DFT results

formula  symmetry  case  expt.  theory  remark  result
hexagonal Al₂GaInN₄  P-6m2, hexagonal  at p = 4 GPa  -  DFT-r2SCAN  -  lattice parameter a 3.437 Å; unit-cell edge length c 8.854 Å; ρ 5.399 g/cc; average nearest-neighbor distance 1.985 Å; shortest In–neighbor distance in the first coordination shell 1.984 Å; maximum distance from In to its first-shell neighbors 1.984 Å
orthorhombic HfSi₄TiZr₂  Pmm2, orthorhombic  at p = 6 GPa  -  DFT-r2SCAN  -  lattice parameter a 3.739 Å; lattice constant b 7.503 Å; unit-cell edge length c 4.689 Å; ρ 6.578 g/cc; average nearest-neighbor distance 2.643 Å; shortest Hf–neighbor distance in the first coordination shell 2.733 Å
NaAg4Sb2  R-3m  -  -  DFT-PBE  -  lattice parameter a 4.730 Å; unit-cell edge length c 25.28 Å; ρ 7.098 g/cc; average nearest-neighbor distance 2.912 Å
K3Sb  P63/mmc  -  a = 6.037 Å (Na3As type), density = 2.35 g/cm³ (Na3As type)  DFT-r2SCAN  -  lattice parameter a 6.076 Å; unit-cell edge length c 10.77 Å; ρ 2.305 g/cc; average nearest-neighbor distance 3.546 Å
monoclinic Mg₅O₇Zn₂  C2/m, monoclinic  -  -  DFT-PBEsol  -  lattice parameter a 9.471 Å; lattice constant b 4.227 Å; unit-cell edge length c 6.679 Å; ρ 4.569 g/cc; average nearest-neighbor distance 2.100 Å; conventional unit cell angle β 98.06 °
orthorhombic C₄NbTa₃  Cmmm, orthorhombic  uniaxial strain ∥ [001]: +1.5%  -  DFT-PBE  -  lattice parameter a 6.302 Å; lattice constant b 8.952 Å; unit-cell edge length c 3.212 Å; ρ 12.53 g/cc; average nearest-neighbor distance 2.236 Å; shortest Nb–neighbor distance in the first coordination shell 2.248 Å
Ge3Si3N8  C2  +1.5% biaxial strain in the (001) plane  -  DFT-PBEsol  -  lattice parameter a 9.506 Å; lattice constant b 6.737 Å; unit-cell edge length c 6.599 Å; ρ 4.617 g/cc; average nearest-neighbor distance 1.773 Å; shortest Si–neighbor distance in the first coordination shell 1.734 Å
orthorhombic Ca₃Ge₈Mn₁₇Sc₂  Amm2, orthorhombic  -  -  DFT-PBE  -  lattice parameter a 4.101 Å; lattice constant b 24.80 Å; unit-cell edge length c 9.214 Å
tetragonal BaMnSb₂  I4/mmm, tetragonal  +2.4% biaxial strain parallel to (001)  unstrained BaMnSb2 (D023, I4/mmm): a = 4.53, c = 24.34 Å  DFT-PBE  not the ground state  lattice parameter a 4.590 Å; unit-cell edge length c 23.76 Å; ρ 5.780 g/cc; average nearest-neighbor distance 3.080 Å; shortest Mn–neighbor distance in the first coordination shell 2.739 Å; maximum distance from Mn to its first-shell neighbors 2.739 Å
tetragonal Fe₂Mn₂Ni₃Pd  P4mm, tetragonal  uniaxial strain ∥ [001]: +0.75%  -  DFT-PBEsol  -  lattice parameter a 2.624 Å; unit-cell edge length c 13.82 Å; ρ 8.795 g/cc; average nearest-neighbor distance 2.501 Å; shortest Fe–neighbor distance in the first coordination shell 2.470 Å; maximum distance from Fe to its first-shell neighbors 2.644 Å
ScGa2In3N6  Cm  -  -  DFT-PBEsol  -  lattice parameter a 12.54 Å; lattice constant b 3.393 Å; unit-cell edge length c 8.044 Å; ρ 6.144 g/cc; average nearest-neighbor distance 2.028 Å; conventional unit cell angle β 104.5 °
InGaAlN3  Cm  -  -  DFT-PBE  -  lattice parameter a 12.24 Å; lattice constant b 3.288 Å; unit-cell edge length c 7.806 Å; ρ 5.547 g/cc; average nearest-neighbor distance 1.963 Å; conventional unit cell angle β 104.9 °
hexagonal CoSiTi  P-62m, hexagonal  -  -  DFT-PBEsol  -  lattice parameter a 5.966 Å; unit-cell edge length c 3.685 Å; ρ 5.917 g/cc; average nearest-neighbor distance 2.394 Å; shortest Si–neighbor distance in the first coordination shell 2.309 Å; maximum distance from Si to its first-shell neighbors 2.591 Å
tetragonal C₃TaTiV  I4mm, tetragonal  -0.8% biaxial strain parallel to (001)  -  DFT-PBEsol  -  lattice parameter a 3.024 Å; unit-cell edge length c 12.90 Å; ρ 8.889 g/cc; average nearest-neighbor distance 2.086 Å; shortest Ti–neighbor distance in the first coordination shell 2.076 Å; maximum distance from Ti to its first-shell neighbors 2.223 Å
monoclinic Co₇Ge₇PtSi  Cm, monoclinic  -1% biaxial strain parallel to (010)  -  DFT-PBEsol  -  lattice parameter a 11.94 Å; lattice constant b 6.548 Å; unit-cell edge length c 5.283 Å; ρ 9.195 g/cc; average nearest-neighbor distance 2.312 Å; shortest Co–neighbor distance in the first coordination shell 2.283 Å
rhombohedral germanium telluride  -  at p = 4 GPa  GeTe (R3m) at ambient pressure: a = 4.163 Å (powder X-ray diffraction); GeTe (rhombohedral, R3m) at ambient pressure: density = 6.19 g/cm³  DFT-PBE  -  lattice parameter a 4.134 Å; unit-cell edge length c 10.32 Å; ρ 6.529 g/cc; average nearest-neighbor distance 2.824 Å; shortest Ge–neighbor distance in the first coordination shell 2.824 Å; maximum distance from Ge to its first-shell neighbors 2.824 Å
rhombohedral Al₉GdNi₃  R32, rhombohedral  -  a = 7.301, c = 27.478 Å (single crystal, single-crystal X-ray diffraction)  PBE+U  -  lattice parameter a 7.299 Å; unit-cell edge length c 27.51 Å
rhombohedral CdO₆Sn₂Zn  R3, rhombohedral  -  -  DFT-PBEsol  -  lattice parameter a 5.415 Å; unit-cell edge length c 14.42 Å; ρ 6.956 g/cc; average nearest-neighbor distance 2.065 Å; shortest Cd–neighbor distance in the first coordination shell 2.200 Å; maximum distance from Cd to its first-shell neighbors 2.463 Å
monoclinic HfO₈Si₂Sn  P2, monoclinic  -  -  DFT-r2SCAN  -  lattice parameter a 5.248 Å; lattice constant b 5.337 Å; unit-cell edge length c 5.272 Å; ρ 6.102 g/cc; average nearest-neighbor distance 1.821 Å; conventional unit cell angle β 117.5 °
HfTiO4  Pc  +2.4% uniaxial strain along [010]  unstrained HfTiO4 (Pbcn): density = 7.21 g/cm³  DFT-PBE  -  lattice parameter a 4.953 Å; lattice constant b 5.104 Å; unit-cell edge length c 5.318 Å; ρ 7.235 g/cc; average nearest-neighbor distance 1.930 Å; shortest O–neighbor distance in the first coordination shell 1.848 Å
orthorhombic NbSi₄Ti  F222, orthorhombic  uniaxial strain ∥ [001]: +1.5%  -  DFT-PBEsol  -  lattice parameter a 4.766 Å; lattice constant b 8.241 Å; unit-cell edge length c 8.696 Å; ρ 4.923 g/cc; average nearest-neighbor distance 2.558 Å; shortest Nb–neighbor distance in the first coordination shell 2.597 Å
NaLiNb2O6  R3  +1% biaxial strain in the (0001) plane  -  DFT-PBEsol  -  lattice parameter a 5.389 Å; unit-cell edge length c 13.72 Å; ρ 4.501 g/cc; average nearest-neighbor distance 1.962 Å; shortest Na–neighbor distance in the first coordination shell 2.326 Å; maximum distance from Na to its first-shell neighbors 2.521 Å
HfTiZr2O8  P-42m  -2% uniaxial strain along [001]  -  DFT-PBEsol  -  lattice parameter a 5.074 Å; unit-cell edge length c 4.926 Å; ρ 7.029 g/cc; average nearest-neighbor distance 1.972 Å; shortest Hf–neighbor distance in the first coordination shell 2.038 Å; maximum distance from Hf to its first-shell neighbors 2.348 Å
rhombohedral C₂HfZr  R-3m, rhombohedral  at p = 10 GPa  -  DFT-PBE  -  lattice parameter a 3.265 Å; unit-cell edge length c 15.99 Å; ρ 9.914 g/cc; average nearest-neighbor distance 2.303 Å; shortest Zr–neighbor distance in the first coordination shell 2.319 Å; maximum distance from Zr to its first-shell neighbors 2.319 Å